Calculated properties

Calculations on a neutral Se vacancy (next to 3 Cd and 1 Zn) in Cd3Zn2SSe4 [Cm] (30-atom cell) with HSE06 hybrid DFT yield a theoretical max. energy gap near EF of 1.845 eV and a theoretical E_gap (HOMO-LUMO) of 1.845 eV.
Calculations on the neutral point defect V_Cu in calcium copper platinum oxide CaCuPtO4 [Imma] (simulation box of 28 atoms) with DFT (PBEsol) (remark: doubtful: the moment doesn't fit the electron count, so bands are partly filled on this k-mesh) yield a theoretical max. energy gap near EF of 0.543 eV and a theoretical E_gap (HOMO-LUMO) of 0.000 eV.
With HSE06 hybrid DFT, we obtain for Co substituting for Ge in post-perovskite MgGeO3 [Cmcm] (1 in 6) a theoretical max. energy gap near EF of 2.665 eV, a theoretical E_gap (HOMO-LUMO) of 2.665 eV, a net spin magnetization integrated over the cell of 1 μ_B and a largest atomic spin magnetic moment of 0.986 μ_B. Measurements on undoped MgGeO3 (Pbca) find an optical gap of 5.68 eV (polycrystal, 295 K, diffuse reflectance).
With HSE06 hybrid DFT, we obtain for the magnesium zinc oxide MgZn5O6 [C2/m] a theoretical max. energy gap near EF of 3.121 eV and a theoretical E_gap (HOMO-LUMO) of 3.121 eV.
With r2SCAN+rVV10, we obtain for the point defect Bi_Mg in chalcopyrite magnesium silicon diphosphide (site fraction 1/16) a theoretical max. energy gap near EF of 0.724 eV and a theoretical E_gap (HOMO-LUMO) of 0.000 eV. When undoped MgSiP2 (chalcopyrite, I-42d) is measured, the band gap is 2.34 eV (UV-vis-NIR transmittance).
With DFT (PBEsol), we obtain for a neutral O vacancy (site 2 of 4) in GdBiO3 [Cm] (30-atom cell) a theoretical max. energy gap near EF of 1.497 eV and a theoretical E_gap (HOMO-LUMO) of 0.841 eV. In experiments on undoped GdBiO3 (fluorite-type cubic, Fm-3m), the band gap is 2.25 eV (powder, UV-Vis diffuse reflectance).
With r2SCAN+D3(BJ)-ATM, we obtain for the point defect Cl_P in wurtzite boron monophosphide (site fraction 1/36) a theoretical max. energy gap near EF of 0.456 eV and a theoretical E_gap (HOMO-LUMO) of 0.000 eV. In experiments on undoped BP (adamantine, F-43m), the band gap is 2.0 eV (300 K).
Calculations on the neutral point defect Te_Zn (next to 2 S, 1 Se and 1 Te) in Zn5SSe3Te [P1] (simulation box of 30 atoms) with DFT (PBEsol) yield a theoretical max. energy gap near EF of 0.541 eV and a theoretical E_gap (HOMO-LUMO) of 0.541 eV.
Calculations on Rb4Cl3Br [I4/mmm] with HSE06 hybrid DFT yield a theoretical max. energy gap near EF of 5.825 eV and a theoretical E_gap (HOMO-LUMO) of 5.825 eV.
With DFT-LDA, we obtain for the neutral point defect V_Br (next to 3 Cd) in cadmium manganese bromide CdMnBr4 [R-3m] (simulation box of 24 atoms) (remark: doubtful: the moment doesn't fit the electron count, so bands are partly filled on this k-mesh) a theoretical max. energy gap near EF of 0.508 eV and a theoretical E_gap (HOMO-LUMO) of 0.000 eV.
With DFT (PBEsol), we obtain for the neutral point defect V_Zr (site 2 of 2) in zirconium platinum antimonide Zr3Pt4Sb4 [I-42m] (simulation box of 33 atoms) a theoretical max. energy gap near EF of 0.617 eV and a theoretical E_gap (HOMO-LUMO) of 0.000 eV.
Calculations on the point defect Bi_Pt in 1T-platinum(IV) sulfide [P-3m1] (site fraction 1/9) with DD-r2SCANH yield a theoretical max. energy gap near EF of 0.456 eV, a theoretical E_gap (HOMO-LUMO) of 0.451 eV, a net spin magnetization integrated over the cell of 1 μ_B and a largest atomic spin magnetic moment of 0.107 μ_B. When undoped PtS2 (P-3m1) is measured, the band gap is 0.95 eV (layer-type structure).
With M06-SX, we obtain for the point defect Cd_Ag in gold silver fluoride AuAgF5 [C2/c] (site fraction 1/4) (remark: doubtful) a theoretical max. energy gap near EF of 3.057 eV.
Calculations on calcium metatantalate (CaTa2O6) [C2/m] with DFT (PBEsol) yield a theoretical max. energy gap near EF of 4.189 eV and a theoretical E_gap (HOMO-LUMO) of 4.189 eV. When CaTa2O6 (phase not stated) is measured, the band gap is 4.0 eV.
Calculations on the point defect As_P (next to 4 In) in AlIn4P4Sb [I-4m2] (site fraction 1/12) with SG4 yield a theoretical max. energy gap near EF of 0.210 eV and a theoretical E_gap (HOMO-LUMO) of 0.210 eV.
Calculations on CsHS2O7 [P-1] with r2SCAN meta-GGA yield a theoretical max. energy gap near EF of 6.310 eV and a theoretical E_gap (HOMO-LUMO) of 6.310 eV.